Simulation summary

WC-type MoN [P-6m2] by LDA (remark: doubtful: it includes the strain energy of another functional's geometry) -> formation energy -0.76 eV per atom; vs expt.: MoN (phase not stated): formation enthalpy -0.369 eV/atom
wurtzite GaP [P63mc], +4.5% biaxial strain in the (11-20) plane by GW (G0W0@PBE) -> calculated smallest direct gap 1.596 eV; vs expt.: GaP (P63mc): band gap 2.19 eV (nanostructure, film, 10 K, photoluminescence excitation)
ordered PbS0.5Se0.5, freestanding sheet by PBEsol (remark: doubtful) -> electron effective mass 0.13 electron masses
CO2-V by rVV10 -> volume 7.8 Å³ per atom; vs expt.: CO2 (Pa-3): volume 14.82 Å³/atom (150 K, diffraction)
MnGeTe2 [Pmmm] by PET-OMat-S (machine-learned potential) -> formation energy -0.06 eV per atom
tungsten sulfide WS2, freestanding sheet, +1% biaxial strain in its plane by HSE06@PBE -> electron affinity 3.75 eV
barium yttrium arsenide BaYAs [I4/mmm], -2% biaxial strain in the (110) plane by PET-OMAD-S (machine-learned potential) -> energy relative to the unstrained cell 10.47 meV/atom, mean in-plane stress, positive in tension -3.122 GPa
Ag2CO3 [P21/m], +2.4% shear strain between [100] and [010] by PBE+D3 -> electron effective mass 0.74 electron masses
cobalt nickel silicide CoNiSi4 [P4/mmm], +2% biaxial strain in the (001) plane by GFN1-xTB (tight binding) -> volume 14.3 Å³ per atom
intermetallic Th3Al2 [P4/mbm], +1.5% biaxial strain in the (001) plane by PBEsol (remark: without LO-TO splitting) -> highest zone-center phonon 308 cm⁻¹
In2PAs [P-4m2], +0.75% biaxial strain in the (001) plane by GW (G0W0@PBE) -> calculated smallest direct gap 0.552 eV
V2W3 [C2/m], +3.6% uniaxial strain along [001] by PBEsol -> lattice constant a 12.45 Å, lattice constant b 4.290 Å, lattice constant c 2.797 Å, density 14.68 g/cm³, mean distance to the nearest neighbour 2.592 Å, shortest distance from V to its first shell of neighbours 2.579 Å
strontium tin selenide SrSnSe2 [R-3m] by PBE (remark: without LO-TO splitting) -> highest zone-center phonon 143 cm⁻¹
hafnium sulfide Hf2S [P63/mmc], -0.8% biaxial strain in the (0001) plane by PBEsol -> density of states within about 0.2 eV of the Fermi level 0.421 states/eV per atom, energy relative to the unstrained cell 1.980 meV/atom, mean in-plane stress, positive in tension -1.936 GPa
Pb2Si4C3Ge3 [P3m1], at 1 GPa by rev-vdW-DF2 -> volume 17.8 Å³ per atom
In3AlGa2P6 [P31m] by PBE -> density 4.090 g/cm³, mean distance to the nearest neighbour 2.433 Å, lattice constant a 6.998 Å, lattice constant c 6.669 Å, mean distance from the P site to its first shell of neighbours 2.479 Å